DFT results

We ran PBE on PtAg5 (space group P-3m1) and found that its calculated band gap is 0.00 eV.

When Pb5C3Ge2 (space group P3m1) (P = 4.5 GPa) is calculated with r²SCAN, the calculated band gap is 0.00 eV.

When KTlBr2 (space group P-3m1) is calculated with PBE, the calculated band gap is 3.20 eV.

When D03 Fe3Ga is calculated with TPSS, the calculated band gap is 0.00 eV.

When ordered Mg0.5Cd0.25Zn0.25S (space group Pm) is calculated with HSE06@PBE, the calculated band gap is 3.20 eV.

We ran PBE on ordered CdSe0.5Te0.5 (space group P3m1) ((0001)-plane biaxial strain: +3%) and found that its calculated band gap is 0.21 eV.

We ran rSCAN on CdMn2O3 (space group C2/m) (ferromagnetic (010) planes stacked antiferromagnetically) and found that its calculated band gap is 0.00 eV.

When a sheet of ordered Ge0.25Sn0.75O is calculated with PW91, the calculated band gap is 2.64 eV.

We ran mBJ on ordered In0.25Ga0.75As0.75Sb0.25 (space group Cm) (+4.5% [001] uniaxial strain, lateral dimensions fixed) (remark: doubtful: so small a gap may close between the k-points) and found that its calculated band gap is 0.06 eV.

When paramelaconite (Cu4O3) (biaxially strained by -4.5% in the (001) plane, cell otherwise fixed) is calculated with WC, the calculated band gap is 0.00 eV. In the lab, Cu4O3 (I41/amd) shows an optical gap of 1.37 eV (the onset of strong absorption, above a weaker tail, at room temperature, by optical absorption, on a film).

When AlInGa6Sb8 (space group F-43m) (+3% biaxial strain in the (110) plane) is calculated with PBE, the calculated band gap is 0.00 eV.

We ran PBEsol on ordered ZnGa0.5Al1.5O4 (space group Cm) (biaxially strained by +2.4% in the (100) plane, cell otherwise fixed) and found that its calculated band gap is 2.08 eV.

When Sb2STe2 (space group R3m) (P = 3 GPa) is calculated with HSEsol (remark: doubtful: the step to a band edge, which was taken from another method's bands, may not hold here), the calculated band gap is 0.34 eV.

We ran r²SCAN on ordered Sn1.5Si3.5C (space group P3m1) and found that its calculated band gap is 0.00 eV.

When InAlP2 (space group R3m) (+2% biaxial strain in the (0001) plane, other dimensions held) is calculated with PBE, the calculated band gap is 1.05 eV. When Al0.5In0.5P (alloy, F-43m) is measured, the smallest direct gap is 2.61 eV (film, 6e+17 carriers per cm³, p-type cladding layer in laser structure, photoreflectance).

We ran PBEsol on ZnN4H8Br2 (space group C2/m) and found that its calculated band gap is 4.23 eV.

When ordered Cd0.5Zn0.5Se (space group P3m1) is calculated with HSE06, the calculated band gap is 1.49 eV. In experiments on Cd0.5Zn0.5Se (alloy, F-43m), the band gap is 2.1 eV (experimental value quoted from Adachi's 2009 compilation).

We ran MS2 on a sheet of GeSc2SeTe3 (both in-plane lattice constants changed by +1%) (remark: doubtful: so small a gap may close between the k-points) and found that its calculated band gap is 0.06 eV.

We ran HSE06@PBE on wurtzite MgTe (space group P63mc) (biaxially strained by -4.5% in the (0001) plane, cell otherwise fixed) and found that its calculated band gap is 3.57 eV. In experiments on unstrained MgTe (β, wurtzite, P63mc), the band gap is 3.49 eV (direct).

We ran HSE06@PBE on ordered Hf0.5Zr0.5O2 (space group Pmmn) ((001)-plane biaxial strain: -2%) and found that its calculated band gap is 6.37 eV.

We ran HSE03 on LiRhO2 (space group R-3m) (in the unit cell of LiCoO2) and found that its calculated band gap is 3.17 eV.

We ran PBE on Ti3AlN (space group Pm-3m) (+3% uniaxial strain along [110]) and found that its calculated band gap is 0.00 eV.

We ran revTPSS on HfZrGe2O8 (space group I-4) (+1.6% biaxial strain in the (001) plane) and found that its calculated band gap is 3.78 eV.

We ran GW (G₀W₀@PBE) on BaTiO3 (space group Amm2) (biaxially strained by -2.4% in the (001) plane, cell otherwise fixed) and found that its calculated band gap is 3.45 eV. When unstrained BaTiO3 (perovskite, P4mm) is measured, the band gap is 3.3 eV (approximate).

We ran r²SCAN+rVV10 on Sr2AlTaO6 (space group P4/mmm) and found that its calculated band gap is 1.42 eV.

When GeSi4 (space group C2/m) (+3% uniaxial strain along [010]) is calculated with HSE06@PBE, the calculated band gap is 0.83 eV. As measured, Si0.8Ge0.2 (alloy, amorphous) has an optical gap of 1.62 eV (film, hydrogenated (a-Si1-xGex:H), glow discharge).

When ScAg4 (space group I4/m) is calculated with WC, the calculated band gap is 0.00 eV.

When ordered In0.5Ga0.5As (space group P3m1) ((0001)-plane biaxial strain: -0.5%) is calculated with r²SCANh, the calculated band gap is 0.30 eV. Measurements on In0.5Ga0.5As (alloy) find a band gap of 0.8 eV (polycrystal, 100 K, direct, n = 5e16 to 2.5e18 cm-3, photoconductivity).

We ran HSE06@PBE on MgZr2O5 (space group Cmcm) ((001)-plane biaxial strain: -1.5%) and found that its calculated band gap is 6.50 eV.

We ran HSE06@PBE on ordered Cd0.25Zn0.75F2 (space group C2/m) and found that its calculated band gap is 5.62 eV.

When ordered W0.5Mo0.5Se2 (space group P-6m2) (biaxially strained by +1.5% in the (0001) plane, cell otherwise fixed) is calculated with HSE06@PBE, the calculated band gap is 1.21 eV. When W0.5Mo0.5Se2 (monolayer, P63/mmc) is measured, the optical gap is 1.65 eV (monolayer, 12 K, photoluminescence).

When beta-quartz GeO2 (space group P6222) is calculated with PBEsol, the calculated band gap is 3.21 eV. In experiments on GeO2 (rutile, P42/mnm), the band gap is 4.68 eV (10 K, optical absorption).